Calculated properties

compound; symmetry; case; observed; theory; remark; result
strontium magnesium oxide SrMg₂O₃; Immm, No. 71; (0 1 0) face, film thickness 8.3 Å; -; HISS+SOC; -; calculated smallest direct gap 4.711 eV
KGeNO; Pca21; (100) surface, 5.7 Å film; -; HISS+SOC; -; calculated smallest direct gap 4.053 eV
gold tin antimonide AuSnSb₂; I4̄2d, No. 122; (1 1 0) face, film thickness 9.0 Å; -; PBEsol+D3(BJ); doubtful: the gap is so narrow that the bands may be crossed or inverted; calculated smallest direct gap 0.019 eV
copper antimony disulfide; C2/c, No. 15; (0 0 1) face, film thickness 5.3 Å; bulk CuSbS2 (phase not stated): smallest direct gap = 1.69 eV (4 K, optical absorption); hybrid DFT (HSE06); doubtful; calculated smallest direct gap 0.883 eV
AlSiO3; -; (10-10) film, about 8 Å thick (on the ordered crystal's own axes), with Te for the outermost O; -; hybrid DFT (HSE06); -; calculated smallest direct gap 1.799 eV
Pb₅S₂I₆; C2/m, No. 12; -; optical gap = 2.0 eV (single crystal, 298 K, approximate value, reflectance); hybrid DFT (HSE06); -; "calculated smallest direct gap 2.450 eV; hole mass (harmonic mean over directions) 0.727 m_e"
TiHfSSe₃; C2/m, No. 12; two-dimensional crystal, 1L nanosheet; -; HSE06+D3; -; calculated smallest direct gap 0.727 eV
scandium copper oxide ScCuO₂; -; slab cut parallel to the (112̄0) plane, approximately 10 Å thick, with Y on the outermost Sc sites; -; HSEsol; -; calculated smallest direct gap 3.028 eV
GeBi₂S₄; R3̄m, No. 166; two-dimensional crystal, number of layers: 2; -; DFT (LDA); -; calculated smallest direct gap 0.743 eV
RbK3Na2As2; P3m1; -; -; hybrid DFT (HSE06); -; calculated smallest direct gap 0.684 eV
CuHg2BS4; I-4; (100) surface, 13.6 Å film; -; hybrid DFT (HSE06); -; calculated smallest direct gap 1.447 eV
InAgSeTe; Cc, No. 9; (0 1 0) face, film thickness 8.8 Å; -; sX-LDA; -; calculated smallest direct gap 1.542 eV
ZnP2; Pna21; (100) surface, 18.4 Å film; bulk ZnP2 (P43212): smallest direct gap = 2.46 eV (at an unstated temperature); hybrid DFT (HSE06); -; calculated smallest direct gap 2.378 eV
Hg₅SeTe₄; Cm, No. 8; (0 1 0) face, film thickness 9.1 Å; -; vdW-DF3-opt2; doubtful: the cells may differ in a second way, such as a distortion that only some of them made, so their differences needn't come from the stated change; calculated smallest direct gap 0.613 eV
TlCdSb; -; (010) film, about 10 Å thick, with In for the outermost Tl; -; DFT (PBEsol); doubtful: the gap is so narrow that the bands may be crossed or inverted; calculated smallest direct gap 0.354 eV
magnesium molybdate; C2/c, No. 15; -; MgMoO4 (C2/m): band gap = 4.97 eV (single crystal, optical absorption edge); HSE06+D3; -; calculated smallest direct gap 4.673 eV
potassium sodium mercury arsenide K₂Na₂HgAs₂; R3̄m, No. 166; (112̄0) face, film thickness 8.0 Å; -; r2SCAN+D3(BJ)-ATM; -; calculated smallest direct gap 0.728 eV
Tl₂O₂ClBr; Pmm2, No. 25; two-dimensional crystal, 1L nanosheet; -; MS1; -; calculated smallest direct gap 1.434 eV
NaReO4; I41/a; (001) surface, 5.8 Å film; -; HSE06@PBE; -; calculated smallest direct gap 5.418 eV
Rb₄SSe; P4/mmm, No. 123; (1 0 1) face, film thickness 9.0 Å; -; hybrid DFT (HSE06); -; calculated smallest direct gap 2.502 eV
barium gold phosphide Ba₂AuP; R3̄m, No. 166; (112̄0) face, film thickness 9.3 Å; -; r2SCAN+D3(BJ); -; calculated smallest direct gap 0.864 eV
NaBC; P6₃/mmc, No. 194; (112̄0) face, film thickness 4.2 Å; -; hybrid DFT (HSE06); -; calculated smallest direct gap 1.895 eV
barium hexafluorotitanate; R3̄m, No. 166; (112̄0) face, film thickness 7.4 Å; -; vdW-DF-cx; -; calculated smallest direct gap 4.962 eV
Mg-Sn-Bi compound MgSnBi₂; I4̄2d, No. 122; (1 1 0) face, film thickness 14.2 Å; -; hybrid DFT (HSE06); -; calculated smallest direct gap 0.675 eV